Calculated properties

Compound & Space group & System & measured & Method & Remark & Result \\
\hline
Ge2BiSbSe5 & Cm & - & - & AM05 & doubtful: it includes the strain energy of another functional's geometry & formation energy per atom -0.26 eV per atom \\
CsCl-type RuSi(110) surface & Pm-3m & film thickness 6.1 Å & - & LDA & - & average nearest-neighbor distance 2.467 angstrom; film thickness measured between the outermost atomic centers 4.125 angstrom; minimum distance between any two atoms 2.428 angstrom \\
Cd2Hg2SeTe3 & R3m & (11-20) surface, 9.3 Å film & - & PBE+D3(BJ) & doubtful: it includes the strain energy of another functional's geometry & surface energy γ 0.30 J m-2 \\
SnSi6Ge7 & C2 & - & - & GGA-PBEsol & - & formation energy per atom 0.03 eV per atom \\
NiAs-type ScTe & - & +1% biaxial strain in the (0001) plane & - & LDA & - & D(E) averaged from about 0.4 eV below to about 0.4 eV above EF 0.759 states/eV per atom \\
ordered CdS0.8Se0.2(11-20) surface & R3m & film thickness 8.5 Å & - & r²SCAN & - & ionization potential (IP) 6.20 eV \\
CuO(101) surface & P42/mmc & film thickness 10.2 Å & - & PW91 & - & D(E) averaged from about 0.2 eV below to about 0.2 eV above EF 0.626 states/eV per atom \\
HfZrVTiO8 & Pm & - & - & GGA-PBEsol & doubtful & max. atomic spin moment ms 0.916 μB \\
In5GaSe4S2 & Cm & two-dimensional crystal, 1L & - & PBE+D3(BJ) & - & energy of cleavage 0.30 J m-2 \\
cubic AlN & F-43m & - & band gap 5.34 eV (zincblende) & PBEsol0 & - & calculated largest gap near EF 5.192 eV; calculated HOMO-LUMO energy gap ΔEHL 5.192 eV \\
Ru2FeSn & Fm-3m & (110) surface, 4.3 Å film & - & GGA-PBEsol & - & work function φ 4.66 eV \\
Ti2Rh5Cu2Al5 & P4mm & - & - & GGA-PBE & - & D(E) averaged from about 0.4 eV below to about 0.4 eV above EF 0.487 states/eV per atom; spin polarization near the Fermi level 3.84 % \\
ZrSi2 & Cmcm & - & volume 16.79 Å³/atom (diffraction) & SevenNet-0 (machine-learned potential) & - & atomic volume 16.9 Å³/atom \\
Pd2Ni3(001) surface & Immm & film thickness 13.5 Å & - & GGA-PBEsol & - & D(E) averaged from about 0.2 eV below to about 0.2 eV above EF 1.792 states/eV per atom; spin polarization near the Fermi level -79.98 %; max. atomic spin moment ms 0.806 μB \\
TiPtSi & Pnma & neutral Pt antisite on the Si site, 24-site supercell, all Δμ = 0 relative to the elemental phases & - & r2SCAN+SOC & doubtful: it includes the strain energy of another functional's geometry & formation energy 1.99 eV \\
ordered In0.25Ga0.75S & P3m1 & I atom occupying a S lattice site (site 3 of 4), 1 out of 16 & - & LDA & doubtful: the moment doesn't fit the electron count, so bands are partly filled on this k-mesh & calculated largest gap near EF 0.935 eV; calculated HOMO-LUMO energy gap ΔEHL 0.000 eV \\
Cd2Be2S3Te & P3m1 & neutral S vacancy (next to 1 Be), 32-atom cell & - & GGA-PBE & - & greatest distance moved by any host atom 0.907 angstrom \\
ordered GaTe0.5Se0.5 & P-6m2 & - & - & r2SCAN+D4 & - & average electron effective mass 0.13 m₀ \\
Li2La2In11Ga & Fmm2 & - & - & GGA-PBEsol & - & D(E) averaged from about 0.4 eV below to about 0.4 eV above EF 0.458 states/eV per atom; alloy formation enthalpy from the P4/mmm parent compounds LiLaIn6 and LiLaGa6 8.284 meV atom⁻¹ \\
Cd2MnS3 & Imm2 & - & - & PBE+U & - & net magnetization 0.83 μB per atom \\
Bi3SbTe6 & Cm & two-dimensional crystal, 2 layers thick & - & PBE+D3(BJ) & - & average nearest-neighbor distance 3.061 angstrom; thickness between the outermost atoms 17.68 angstrom; average interlayer spacing 10.15 angstrom \\
Ga2AlP2As(11-20) surface & P3m1 & film thickness 3.9 Å & - & r²SCAN & - & CBM depth below vacuum 3.64 eV \\
Zn2SSe & R3m & neutral Zn vacancy (next to 3 S and 1 Se), 28-atom cell & - & GGA-PBE & - & average outward breathing displacement of the defect's nearest neighbours -0.017 angstrom; greatest distance moved by any host atom 0.128 angstrom \\
Cs2NiF6(110) surface & Fm-3m & film thickness 6.2 Å & - & GGA-PBE & - & CBM depth below vacuum 5.40 eV \\